DFT results

According to PBEsol, a nanosheet of Br₈CoZn₃ has an ionisation energy of 6.05 eV.
According to LDA, CuRu3Al2 (space group P-3m1) has a DOS near EF (about ±0.2 eV) of 1.125 states/eV per atom.
At the LDA level, Co2FeAl (space group Cmmm) (remark: doubtful: it includes the strain energy of another functional's geometry) shows a total energy with respect to the Cmcm structure of 13.99 meV/atom.
According to SevenNet-0 (machine-learned potential), ZrSi3Ge4 (space group P3m1) (remark: doubtful: it relaxed to a cell whose proportions differ from the given one's by over 8%) has a formation enthalpy of 0.08 eV atom⁻¹.
At the PBEsol level, cubic CoGe (space group F4̄3m, No. 216) shows an atomic volume of 17.6 A^3/atom.
At the PBE+SOC level, a sheet of Ge2SSe (+1% biaxial strain in its plane) shows a conduction band minimum below the vacuum level of 3.36 eV.
At the GFN1-xTB (tight binding) level, monoclinic Mo₂S₃Se (space group C2/m, No. 12) shows a hole effective mass (harmonic mean over directions) of 1.307 m_e.
As measured, Nb3Ge (Pm-3n) has a volume of 17.25 Å³/atom (diffraction). At the r2SCAN level, A15 Nb3Ge (space group Pm-3n) shows an atomic volume of 17.0 A^3/atom.
According to SCAN, cubic O₇Pb₂Sb₂ (space group Fd3̄m, No. 227) (+2% strain applied along the [110] axis) (remark: doubtful: the cells may differ in a second way, such as a distortion that only some of them made, so their differences needn't come from the stated change) has a DOS near EF (about ±0.4 eV) of 0.187 states/eV per atom.
At the PBEsol level, WC-type HfS (space group P6̄m2, No. 187) shows an atomic volume of 16.7 A^3/atom.
According to r2SCAN, trigonal CdHgMgSe₃ (space group P3m1, No. 156) (-0.8% isotropic strain within the (112̄0) plane) has a theoretical Eg^dir of 0.630 eV.
According to r2SCAN, cubic Hf₅N₈Si (space group F4̄3m, No. 216) has an atomic volume of 12.3 A^3/atom.
According to HSEsol, 2H-GeSi has a theoretical Eg^dir of 1.069 eV.
According to PBE+D3(BJ), As4S3Te3 (space group C2/m) (on the lattice of Sb4S3Te3) has a ⟨dNN⟩ of 2.652 angstrom and an average As-site bond length (6 nearest neighbors) of 2.819 angstrom.
According to PBEsol, Be2Ge (space group Fm-3m) has a DOS near EF (about ±0.2 eV) of 0.085 states/eV per atom.
According to MACE-MPA-0 (machine-learned potential), orthorhombic Co₇Fe₂MnPt₂ (space group Pmm2, No. 25) (+3% shear, axes [100] and [010]) has a strain energy per atom of 3.873 meV/atom and a σ_shear of 3.383 GPa.